Calculated properties

Calculations on chromium(III) arsenite (Pnma) with r2SCAN yield a maximum local magnetic moment of 2.45 Bohr magnetons, a saturation magnetisation μ_0M_s of 0.00 T and a magnetic energy difference ΔE = E_other − EFM (lowest-energy other order) of -3 meV per magnetic atom. With r2SCAN+rVV10, we obtain for cesium gold fluoride (CsAuF3) (I4/mmm) a formation energy from the elements of -1.9 eV atom⁻¹. With PBEsol, we obtain for intermetallic Li2AuBi (F-43m) a magnetic moment per atom of 0.0 μ_B/atom. With r2SCAN, we obtain for MgCdS2 (P213) a calculated energy band gap of 1.9 eV. Calculations on thallium manganese oxide (TlMn3O6) (Cm) with r2SCAN+rVV10 yield an atomic volume of 14 Å3/atom. With r2SCAN, we obtain for monoclinic lanthanum niobate a ρ of 5.85 g cm⁻³, an energy above the lowest-energy combination of other phases of -84 meV/atom and an E_coh per atom of 7.05 eV atom⁻¹. In experiments on it, the density is 5.906 g/cm³ (monoclinic, powder, X-ray density, XRD unit cell). With r2SCAN, we obtain for LiMgAlH6 (P21) a calculated energy band gap of 2.0 eV. Calculations on EuMgC2O6 (Pmc2_1) with r2SCAN+U, with Eu²⁺ and U = 5 eV yield a r2SCAN+U energy of the lowest unoccupied 4f state of 13.5 eV and a position of the highest occupied 4f level (r2SCAN+U) of 2.7 eV. Calculations on MgFeO2(OH) (P-3m1) with r2SCAN+rVV10 yield a maximum local magnetic moment of 3.52 Bohr magnetons, a saturation magnetisation μ_0M_s of 0.00 T and a magnetic energy difference ΔE = E_other − EFM (lowest-energy other order) of -277 meV per magnetic atom. Calculations on Fe2CoGeO6 (R3) with r2SCAN+U yield a formation energy from the elements of -1.7 eV atom⁻¹. With HSE06, we obtain for scheelite-type barium tungstate a calculated minimum direct energy gap of 6.47 eV, a ρ of 6.28 g cm⁻³ and an energy above the lowest-energy combination of other phases of -113 meV/atom. When it is measured, the density is 6.4 g/cm³ (tetragonal). Calculations on HfOS (P4/nmm) with PBE yield a ρ of 9.17 g cm⁻³ and an E_coh per atom of 6.66 eV atom⁻¹. Calculations on potassium hexabromoplatinate(IV) (P2_1/c) with HSEsol yield a magnetic moment per atom of 0.0 μ_B/atom. Calculations on Be2K3P2F (I4/mmm) with r2SCAN+rVV10 yield a modulus of rigidity of 22.8 GPa and an elastic modulus (E) of 57.5 GPa. With r2SCAN+rVV10, we obtain for Ca2MnN3 (Immm) a ρ of 3.73 g cm⁻³, an energy above the lowest-energy combination of other phases of 349 meV/atom, an E_coh per atom of 4.41 eV atom⁻¹ and a Fermi-level density of states of 0.41 per eV per atom. Calculations on Os2Te3Se (R-3) with r2SCAN yield a formation energy from the elements of -0.1 eV atom⁻¹. Calculations on copper zirconium sulfide (CuZr3S6) (R-3) (compare: mixture) with RPBE against the same mixture yield a RPBE formation energy with respect to the mixture of competing phases of 48 meV/atom. With r2SCAN, we obtain for barium aluminum thorium oxide (Ba2Al2ThO7) (C2/c) a ρ of 5.94 g cm⁻³, an energy above the lowest-energy combination of other phases of 48 meV/atom and an E_coh per atom of 6.51 eV atom⁻¹. With r2SCAN+U, we obtain for rubidium hexafluorocobaltate(III) (C2/m) (non-spin-polarized) a ρ of 4.09 g cm⁻³. With r2SCAN+U, we obtain for nickel scandium oxide (NiScO2) (R-3m) a magnetic moment per atom of 0.0 μ_B/atom. With r2SCAN, we obtain for calcium lead sulfide (Ca2PbS3) (Immm) a magnetic moment per atom of 0.0 μ_B/atom. Calculations on Cs2KCdCl5 (Pmc21) with r2SCAN+rVV10 yield a ρ of 3.25 g cm⁻³ and an E_coh per atom of 3.18 eV atom⁻¹. Calculations on CoSeI (Pmmn) with r2SCAN+rVV10 yield a formation energy from the elements of -0.2 eV atom⁻¹. With r2SCAN+rVV10, we obtain for ytterbium bismuth telluride (YbBi2Te4) (R-3m) a formation energy from the elements of -0.7 eV atom⁻¹. Calculations on cesium barium fluoride (CsBa2F5) (Imm2) with r2SCAN yield an atomic volume of 24 Å3/atom. With r2SCAN+rVV10, we obtain for cesium cobalt titanium oxide (CsCoTiO4) (Pmmn) an atomic volume of 14 Å3/atom. Calculations on lithium chromium oxide (Fd-3m) with r2SCAN yield a modulus of rigidity of 91.8 GPa and an elastic modulus (E) of 228 GPa. Calculations on manganese dioxide (R-3m) (element: Li) with the filling of voids (a learned potential's choice of filling) yield a number of Li atoms inserted per formula unit of 1. With G₀W₀@r2SCAN, we obtain for CaMg2N2 (P-3m1) (start: r²SCAN) a smallest direct quasiparticle gap from G0W0 on top of r2SCAN of 3.77 eV and an offset of the smallest direct gap above the band gap in G0W0 starting from r2SCAN of 0.00 eV. Measurements on it find a band gap of 3.25 eV (powder, optical reflectance). Calculations on SbOCl2 (P-1) with r2SCAN+D4 yield an atomic volume of 24 Å3/atom. Calculations on Ta3SBr7 (Cm) with HSE06 yield a calculated minimum direct energy gap of 1.59 eV. Calculations on Tc2FeBe3 (P63/mmc) (no spin) with r2SCAN yield a modulus of rigidity of 147 GPa and an elastic modulus (E) of 367 GPa.